Simulation summary

PET-OMat-S (machine-learned potential) predicts that Al$_{4}$As$_{3}$Ga$_{2}$N$_{3}$ (P3m1) (remark: without LO-TO splitting) has a highest optical phonon frequency at Γ of 688 cm-1.
PET-OMat-S (machine-learned potential) gives PuRh$_{3}$ (Pm$\bar{3}$m) (remark: without LO-TO splitting) a highest optical phonon frequency at Γ of 170 cm-1.
DFT (PBEsol) predicts that BaBiHgRb (F$\bar{4}$3m) (remark: without LO-TO splitting) has a highest optical phonon frequency at Γ of 90 cm-1.
DFT (PBEsol) predicts that B4P3As (R3m) (remark: without LO-TO splitting) has a highest optical phonon frequency at Γ of 800 cm-1.
PET-OMat-S (machine-learned potential) predicts that PTa$_{2}$ (Pnma) (remark: without LO-TO splitting) has a highest optical phonon frequency at Γ of 405 cm-1.
PET-MAD-S 1.6 (machine-learned potential) predicts that C$_{2}$Ge$_{2}$Sn (Ima2) (remark: without LO-TO splitting) has a highest optical phonon frequency at Γ of 1198 cm-1.
rev-vdW-DF2 predicts that HfSe$_{8}$W$_{2}$ (P$\bar{3}$m1) (remark: without LO-TO splitting) has a highest optical phonon frequency at Γ of 329 cm-1.
DFT (PBEsol) gives double perovskite barium zinc tungstate (remark: without LO-TO splitting) a highest optical phonon frequency at Γ of 810 cm-1. When it is measured, the highest zone-centre phonon is 822 cm⁻¹ (powder, Raman).
MACE-MPA-0 (machine-learned potential) predicts that Co$_{3}$B (tricobalt boride) (I$\bar{4}$2m) (remark: without LO-TO splitting) has a highest optical phonon frequency at Γ of 525 cm-1.
SevenNet-l3i5 (machine-learned potential) gives PdNiSi2 (P4mm) (remark: doubtful: it relaxed to a cell whose proportions differ from the given one's by over 8%; without LO-TO splitting) a highest optical phonon frequency at Γ of 441 cm-1.
MACE-MPA-0 (machine-learned potential) gives GaNi$_{4}$Pt$_{4}$ (I4/mmm) (remark: without LO-TO splitting) a highest optical phonon frequency at Γ of 224 cm-1.
rigid-ion Morse (force field) gives BaO$_{6}$Sr$_{2}$Zn$_{3}$ (C2) (remark: without LO-TO splitting) a highest optical phonon frequency at Γ of 738 cm-1.
SevenNet-0+D3(BJ) (machine-learned potential) predicts that SnSi5N8 (F-43m) (remark: without LO-TO splitting) has a highest optical phonon frequency at Γ of 1087 cm-1.
PBEsol+D3(BJ) predicts that BGaP$_{2}$ (P$\bar{4}$m2) (remark: without LO-TO splitting) has a highest optical phonon frequency at Γ of 686 cm-1.
DFT (PBEsol) predicts that Cl$_{5}$FK$_{2}$Tc (I4mm) (remark: without LO-TO splitting) has a highest optical phonon frequency at Γ of 541 cm-1.
hybrid DFT (HSE06) gives Mn2AlZn (P4/mmm) (remark: doubtful; without LO-TO splitting) a highest optical phonon frequency at Γ of 290 cm-1.
hybrid DFT (HSE06) gives Nb3Mo3Ni2 (P4mm) (remark: without LO-TO splitting) a highest optical phonon frequency at Γ of 260 cm-1.
PET-OMat-S+D3(BJ) (machine-learned potential) gives C$_{5}$H$_{12}$Cl$_{2}$N$_{4}$OZn (P$\bar{1}$) (at 3 GPa) (remark: without LO-TO splitting) a highest optical phonon frequency at Γ of 3487 cm-1.
MACE-MPA-0 (machine-learned potential) gives Hg$_{2}$Mg$_{2}$STe$_{3}$ (Pmmm) (remark: without LO-TO splitting) a highest optical phonon frequency at Γ of 174 cm-1.
DFT (PBEsol) predicts that Cs2LiCrH6 (P-3m1) (remark: without LO-TO splitting) has a highest optical phonon frequency at Γ of 1494 cm-1.
MACE-MPA-0 (machine-learned potential) predicts that HgNa$_{6}$Sn$_{2}$ (C2/m) (remark: doubtful: it relaxed to a cell whose proportions differ from the given one's by over 8%; without LO-TO splitting) has a highest optical phonon frequency at Γ of 170 cm-1.
rVV10 predicts that NbHfPt2Se8 (C2/m) (remark: without LO-TO splitting) has a highest optical phonon frequency at Γ of 243 cm-1.
MACE-MPA-0 (machine-learned potential) gives Co$_{2}$CuNb$_{3}$ (P4/mmm) (remark: without LO-TO splitting) a highest optical phonon frequency at Γ of 196 cm-1.
DFT (PBEsol) predicts that Al$_{3}$GaP$_{4}$ (Pmm2) (+1.5% biaxial strain in the (100) plane) (remark: without LO-TO splitting) has a highest optical phonon frequency at Γ of 429 cm-1.